Simulation summary

- A-site-ordered perovskite NdCu3Fe4O12: r2SCAN+U (remark: not an altermagnet) spin polarisation of a current along its best direction 0.00 %, largest altermagnetic splitting 0.00 eV, mean altermagnetic splitting 0.000 eV
- spinel cadmium selenochromite: r2SCAN+rVV10 volume 22.2 Å³/atom; vs experimental value: volume = 22.12 Å³/atom (diffraction)
- Re2CN3 (space group P21): r2SCAN bulk modulus 378 GPa
- MgTa (space group Cmme): r2SCAN volume 19.5 Å³/atom
- Co2NiAl4 (space group I4/mmm): r2SCAN calculated band gap 0.00 eV
- AlTiN (space group P3m1): r2SCAN formation energy -1.30 eV/atom
- La3Ru7 (space group R-3m): r2SCAN density 10.02 g/cm³, energy above competing phases 92 meV/atom, cohesive energy 5.64 eV/atom, states at Fermi level 1.11 per eV per atom
- Ag4ZnS3 (space group P-1): r2SCAN+rVV10 net magnetic moment 0.00 μB/atom
- Cu3Zn2O5 (space group C2): r2SCAN density 5.91 g/cm³, energy above competing phases 84 meV/atom, cohesive energy 3.92 eV/atom
- Sr2MgAlN3 (space group P212121): r2SCAN formation energy -0.89 eV/atom
- Cu(OH)Br (space group P21/c): r2SCAN+rVV10 density 4.54 g/cm³, energy above competing phases 7 meV/atom, cohesive energy 3.45 eV/atom
- Y2AgNiO5 (space group C2/m): r2SCAN+U net magnetic moment 0.00 μB/atom